Simulation summary

[PET-OMat-S+D3(BJ) (machine-learned potential)] CuGaI4 (C2/m): arithmetic mean of the Voigt and Reuss shear moduli = 11.83 GPa, modulus of elasticity (Hill average) = 30.26 GPa, VRH Poisson's ratio = 0.279
[GFN1-xTB (tight binding)] Ge5C3 (P-43m, cubic): arithmetic mean of the Voigt and Reuss shear moduli = 69.00 GPa, modulus of elasticity (Hill average) = 173.8 GPa, maximum phonon frequency at Γ (simulation cell) = 513.4 cm^-1, mixing energy relative to C and Ge in the Fd-3m structure = 1015 meV/atom, VRH Poisson's ratio = 0.260, theoretical Vickers hardness (H_v, empirical model) = 10.42 GPa
[rev-vdW-DF2] germanium selenide (R3m, rhombohedral): arithmetic mean of the Voigt and Reuss shear moduli = 25.85 GPa, modulus of elasticity (Hill average) = 63.63 GPa, elastic stiffness constant C11 = 98.40 GPa, elastic stiffness constant C12 = 24.96 GPa, elastic stiffness constant C13 = 25.04 GPa, elastic stiffness constant C33 = 40.30 GPa
[MACE-MPA-0 (machine-learned potential)] magnesium metasilicate (C2/m, monoclinic): arithmetic mean of the Voigt and Reuss shear moduli = 57.32 GPa, modulus of elasticity (Hill average) = 154.6 GPa [expt.: MgSiO3 (enstatite, orthorhombic pyroxene): shear modulus 75.7 GPa (298 K, isotropic average); MgSiO3 (phase not stated): Young's modulus 90 GPa (ceramic)]
[PET-OMAD-S (machine-learned potential)] ordered GaAlSe1.5S1.5 (Cm, monoclinic): arithmetic mean of the Voigt and Reuss shear moduli = 29.57 GPa, modulus of elasticity (Hill average) = 76.17 GPa, maximum phonon frequency at Γ (simulation cell) = 440.2 cm^-1, enthalpy of mixing ΔH_mix from the Cm end members GaAlS3 and GaAlSe3 = 3.886 meV/atom, VRH Poisson's ratio = 0.288, polycrystalline longitudinal elastic wave velocity v_l = 4.805 km/s
[SevenNet-l3i5 (machine-learned potential)] In2CO (P3m1, trigonal): arithmetic mean of the Voigt and Reuss shear moduli = 37.09 GPa, modulus of elasticity (Hill average) = 98.38 GPa, elastic stiffness constant C11 = 172.7 GPa, elastic stiffness constant C12 = 87.27 GPa, elastic stiffness constant C13 = 73.74 GPa, elastic stiffness constant C33 = 92.83 GPa
[DFT-PBEsol] In4Al2SbAs4P (P1, triclinic): arithmetic mean of the Voigt and Reuss shear moduli = 29.34 GPa, modulus of elasticity (Hill average) = 75.63 GPa, maximum phonon frequency at Γ (simulation cell) = 388.6 cm^-1, enthalpy of mixing ΔH_mix from the Cm end members In6SbAs4P and Al6SbAs4P = 4.037 meV/atom, VRH Poisson's ratio = 0.289, theoretical Vickers hardness (H_v, empirical model) = 4.431 GPa
[MACE-MPA-0+D3(BJ) (machine-learned potential)] hexagonal perovskite rubidium nickel chloride (remark: not the ground state): arithmetic mean of the Voigt and Reuss shear moduli = 9.98 GPa, modulus of elasticity (Hill average) = 25.98 GPa, elastic stiffness constant C11 = 37.11 GPa, elastic stiffness constant C12 = 12.67 GPa, elastic stiffness constant C13 = 10.03 GPa, elastic stiffness constant C33 = 59.03 GPa [expt.: C11 37.1 GPa (295 K, Brillouin scattering), C33 54.2 GPa (at room temperature, by Brillouin scattering)]
[PET-OMat-S (machine-learned potential)] In5P3As2 (I-4m2): arithmetic mean of the Voigt and Reuss shear moduli = 28.98 GPa, modulus of elasticity (Hill average) = 73.71 GPa, elastic stiffness constant C11 = 99.08 GPa, elastic stiffness constant C12 = 21.60 GPa, elastic stiffness constant C13 = 41.05 GPa, elastic stiffness constant C33 = 78.51 GPa
[PET-MAD-S 1.6 (machine-learned potential)] Hf2Te2HF3 (Fmmm): arithmetic mean of the Voigt and Reuss shear moduli = 35.50 GPa, modulus of elasticity (Hill average) = 90.47 GPa, maximum phonon frequency at Γ (simulation cell) = 1590 cm^-1, enthalpy of mixing ΔH_mix from the P4/mmm end members HfTeF2 and HfTeH2 = 24.28 meV/atom, VRH Poisson's ratio = 0.274, polycrystalline longitudinal elastic wave velocity v_l = 4.385 km/s
[MACE-MPA-0 (machine-learned potential)] ScInO3 (R-3): arithmetic mean of the Voigt and Reuss shear moduli = 70.43 GPa, modulus of elasticity (Hill average) = 184.5 GPa, elastic stiffness constant C11 = 273.5 GPa, elastic stiffness constant C12 = 134.7 GPa, elastic stiffness constant C13 = 104.6 GPa, elastic stiffness constant C33 = 232.8 GPa
[MACE-MPA-0 (machine-learned potential)] SnTaBa2O6 (Fm-3m, cubic): arithmetic mean of the Voigt and Reuss shear moduli = 62.07 GPa, modulus of elasticity (Hill average) = 151.7 GPa, maximum phonon frequency at Γ (simulation cell) = 615.7 cm^-1, VRH Poisson's ratio = 0.222, polycrystalline longitudinal elastic wave velocity v_l = 4.900 km/s, polycrystalline transverse sound velocity = 2.928 km/s
[PBE+D3(BJ)] W2Se3Te (Pmn21): arithmetic mean of the Voigt and Reuss shear moduli = 43.87 GPa, modulus of elasticity (Hill average) = 103.8 GPa
[EAM (force field)] molybdenum: arithmetic mean of the Voigt and Reuss shear moduli = 123.7 GPa, modulus of elasticity (Hill average) = 320.4 GPa, elastic stiffness constant C11 = 449.4 GPa, elastic stiffness constant C12 = 167.1 GPa, elastic stiffness constant C44 = 113.2 GPa, VRH Poisson's ratio = 0.295 [expt.: shear modulus 119.64 GPa (polycrystal, 298 K), Young's modulus 324 GPa (bcc, 298 K), C11 463.7 GPa (bcc, 298 K), C12 163 GPa (body-centered cubic, quoted earlier experiment), C44 110 GPa (bcc), Poisson's ratio 0.307]
[PET-OMat-S (machine-learned potential)] Co2MoVSi2 (Pmn2_1, orthorhombic): arithmetic mean of the Voigt and Reuss shear moduli = 111.7 GPa, modulus of elasticity (Hill average) = 286.3 GPa
[MACE-MPA-0 (machine-learned potential)] ordered In0.4Al0.6As0.4P0.6 (Cm, monoclinic): arithmetic mean of the Voigt and Reuss shear moduli = 34.35 GPa, modulus of elasticity (Hill average) = 89.79 GPa, maximum phonon frequency at Γ (simulation cell) = 422.1 cm^-1, enthalpy of mixing ΔH_mix from the Imm2 end members In2Al3P5 and In2Al3As5 = -1.910 meV/atom, VRH Poisson's ratio = 0.307, theoretical Vickers hardness (H_v, empirical model) = 5.187 GPa
[MACE-MPA-0+D3(BJ) (machine-learned potential)] AlBi2ScO6 (R3, rhombohedral): arithmetic mean of the Voigt and Reuss shear moduli = 58.91 GPa, modulus of elasticity (Hill average) = 150.4 GPa, elastic stiffness constant C11 = 235.0 GPa, elastic stiffness constant C12 = 112.5 GPa, elastic stiffness constant C13 = 48.21 GPa, elastic stiffness constant C33 = 162.4 GPa
[PET-OMat-S (machine-learned potential)] Pt6SiGe2 (P-6, hexagonal): arithmetic mean of the Voigt and Reuss shear moduli = 21.96 GPa, modulus of elasticity (Hill average) = 63.28 GPa, maximum phonon frequency at Γ (simulation cell) = 349.5 cm^-1, VRH Poisson's ratio = 0.441
[rev-vdW-DF2] WOSe (P-6m2, hexagonal) (remark: doubtful): arithmetic mean of the Voigt and Reuss shear moduli = 23.30 GPa, modulus of elasticity (Hill average) = 63.26 GPa, elastic stiffness constant C11 = 240.4 GPa, elastic stiffness constant C12 = 165.1 GPa, elastic stiffness constant C13 = 17.46 GPa, elastic stiffness constant C33 = 49.06 GPa
[PET-OMat-S (machine-learned potential)] ordered Hf0.875Zr0.125Si (C2, monoclinic): arithmetic mean of the Voigt and Reuss shear moduli = 89.21 GPa, modulus of elasticity (Hill average) = 222.9 GPa, maximum phonon frequency at Γ (simulation cell) = 406.6 cm^-1, enthalpy of mixing ΔH_mix from the Cmcm end members ZrSi and HfSi = -0.919 meV/atom
[vdW-DF2] ordered LiTa0.5Nb0.5O3 (R3, rhombohedral): arithmetic mean of the Voigt and Reuss shear moduli = 35.59 GPa, modulus of elasticity (Hill average) = 93.14 GPa, enthalpy of mixing ΔH_mix from the R-3 end members LiNbO3 and LiTaO3 = 0.711 meV/atom, VRH Poisson's ratio = 0.308, polycrystalline longitudinal elastic wave velocity v_l = 4.915 km/s, polycrystalline transverse sound velocity = 2.587 km/s
[rigid-ion Morse (force field)] TiSnBa2O6 (P4/mmm, tetragonal): arithmetic mean of the Voigt and Reuss shear moduli = 90.28 GPa, modulus of elasticity (Hill average) = 227.6 GPa, elastic stiffness constant C11 = 296.7 GPa, elastic stiffness constant C12 = 68.20 GPa, elastic stiffness constant C13 = 112.5 GPa, elastic stiffness constant C33 = 245.9 GPa
[PET-OMAD-S (machine-learned potential)] BiTlSeTe (R3m, rhombohedral): arithmetic mean of the Voigt and Reuss shear moduli = 17.71 GPa, modulus of elasticity (Hill average) = 45.39 GPa, elastic stiffness constant C11 = 64.46 GPa, elastic stiffness constant C12 = 21.83 GPa, elastic stiffness constant C13 = 26.43 GPa, elastic stiffness constant C33 = 39.94 GPa
[PET-MAD-S 1.6+D3(BJ) (machine-learned potential)] ordered Ga0.5Al0.5Te (P3m1, trigonal): arithmetic mean of the Voigt and Reuss shear moduli = 16.23 GPa, modulus of elasticity (Hill average) = 39.88 GPa, elastic stiffness constant C11 = 75.36 GPa, elastic stiffness constant C12 = 19.90 GPa, elastic stiffness constant C13 = 7.85 GPa, elastic stiffness constant C33 = 27.88 GPa